Computed values

manganese ditelluride (P-3m1) was studied in r2SCAN, where its net spin moment equals 1.04 μ_B/atom. TbFe2SiC (Cmcm) was studied in r2SCAN, where its B0 equals 143 GPa. Within r²SCAN+rVV10, YZrMn2C2 (P-4m2) is found to have a volume of 15.3 Å^3/atom. Within r2SCAN, Ba4MnFeTa2O12 (P42/mmc) is found to have a volume of 13.4 Å^3/atom. Within vdW-DF-cx, Si3PCl (Pmn21) is found to have a heat of formation of -0.35 eV atom⁻¹. Within r2SCAN, the (101) surface of CaIrO3 (Pnma) is found to have a surface energy γ of 1.50 J/m^2. Within r²SCAN+rVV10, the (10-14) surface of MoP2S2 (P3m1) (remark: may be polar) is found to have a surface energy γ of 1.06 J/m^2. Within r²SCAN+rVV10, Sn5W8O22 (P63/m) (ISPIN = 1) is found to have a heat of formation of -2.01 eV atom⁻¹. Within r2SCAN, Be2AlO2N (P3m1) is found to have a volume of 7.4 Å^3/atom. Within G0W0 with spin-orbit coupling, orthorhombic SrPbO3 (Pnma) is found to have a calculated energy gap of 1.55 eV. When it is measured, the band gap is 1.76 eV (optical). Au5SbS4 (P-1) was studied in r²SCAN+rVV10, where its net spin moment equals 0.00 μ_B/atom. Within r2SCAN, the barium aluminate (0001) surface (P6322) is found to have a surface energy γ of 1.25 J/m^2. MgZrIrAl (F-43m) was studied in r2SCAN, where its ρ_calc equals 8.41 g/cm³, its formation energy with respect to competing phases equals 52 meV atom⁻¹ and its cohesive energy per atom equals 5.25 eV atom⁻¹. Al3TiO5N (P1) was studied in HSE06, where its calculated energy gap equals 4.54 eV. Within HSE06, monoclinic silver antimony sulfide (C2/c) is found to have a calculated smallest direct gap of 2.28 eV. In the lab, it shows a band gap of 1.7 eV (miargyrite). CdZnGe2As4 (I-4) was studied in r2SCAN, where its heat of formation equals -0.18 eV atom⁻¹. Cs3RbPb2Sn2 (Cc) was studied in r²SCAN+rVV10, where its modulus of rigidity equals 5 GPa and its elastic modulus equals 13 GPa. Within AFQMC on cohesion (with the RPA's size correction), NaLiS (P63/mmc) is found to have an AFQMC cohesive energy of 3.28 eV atom⁻¹ and a correlation share of E_coh of 31 %. RhInSb2 (Cmce) was studied in r²SCAN+rVV10, where its net spin moment equals 0.00 μ_B/atom. Within r2SCAN, CuSn (Cmcm) is found to have a ρ_calc of 8.31 g/cm³, a cohesive energy per atom of 3.48 eV atom⁻¹ and a DOS(EF) of 0.31 per eV per atom. zincblende cadmium sulfide was studied in r2SCAN, where its modulus of rigidity equals 17 GPa and its elastic modulus equals 47 GPa. Experiment gives CdS (P63mc) a shear modulus of 15 GPa and a Young's modulus of 45 GPa. Within r2SCAN, Mn3FeGe3 (Cm) is found to have a site magnetic moment (max.) of 3.50 μB, a μ_0M_s of 0.00 T, a magnitude of the spin polarization at the Fermi level of 0.00 % and an energy advantage of parallel spin alignment over the best alternative arrangement of -7 meV per magnetic atom. NiAs-type titanium monoselenide (P63/mmc) was studied in r2SCAN, where its B0 equals 80 GPa. BiGa2O5 (Pc) was studied in r²SCAN+rVV10, where its volume equals 11.3 Å^3/atom.